A (100)-oriented surface of orthorhombic In4GaP2As3 (space group Imm2) (6.4 Å thick film) was studied in PBE, where its surface energy per unit area equals 0.55 J m⁻².
A (001)-oriented surface of orthorhombic Ti2NbCN2 (space group Immm) (4.6 Å thick film) was studied in PBEsol, where its work function Φ equals 3.13 eV.
Within PBE, a (100)-oriented surface of orthorhombic TiNbSi2 (space group Immm) (7.1 Å thick film) is found to have a work function Φ of 3.97 eV.
A (100)-oriented surface of monoclinic In2O3 (space group C2/m) (5.8 Å thick film) was studied in SevenNet-0 (machine-learned potential), where its surface energy per unit area equals 0.65 J m⁻².
Within r2SCAN+SOC, a (110)-oriented surface of orthorhombic IrCuAl2 (space group Cmme) (10.8 Å thick film) (remark: doubtful: it includes the strain energy of another functional's geometry) is found to have a surface energy per unit area of 1.77 J m⁻².
Within PBE, tetragonal Mg8LaPr3 (space group P-4m2) is found to have a mean density of states in a window of roughly ±0.4 eV centred on EF of 1.995 states/eV per atom, a spin polarisation of the electronic states near the Fermi level of 53.49 %, a highest spin magnetic moment among all atomic sites of 2.404 μ_B and an energy of mixing ΔE_mix (reference states: Mg2Pr and Mg2La, both in space group Fd-3m) of 2.206 meV atom⁻¹.
chalcostibite CuSbS2 was studied in HSE06, where its calculated bandgap equals 1.65 eV. Experiment gives it a band gap of 1.4 eV (powder, diffuse reflectance).
tetragonal K4SrSe2F2 (space group P4/mmm) was studied in HSE06@PBE, where its calculated widest gap in the density of states around EF equals 2.091 eV and its calculated energy gap between occupied and unoccupied states equals 2.091 eV.
fcc Ca (space group Fm-3m) was studied in PBEsol, where its mean density of states in a window of roughly ±0.2 eV centred on EF equals 1.313 states/eV per atom and its average vF equals 3.835 10⁵ m/s.
A (010)-oriented surface of orthorhombic GeSiO4 (space group Cmmm) (6.1 Å thick film) was studied in r2SCAN, where its electron affinity equals 4.99 eV.
Within PBE, a (11-20)-oriented surface of trigonal HfZrCN (space group P3m1) (8.0 Å thick film) is found to have a mean density of states in a window of roughly ±0.2 eV centred on EF of 0.489 states/eV per atom.
An indium-for-silicon substitution (In_Si) in monoclinic GeSi2O6 (space group C2) (site fraction 1/8) was studied in r2SCAN (remark: doubtful: it includes the strain energy of another functional's geometry), where its ΔE_sub equals 7.53 eV.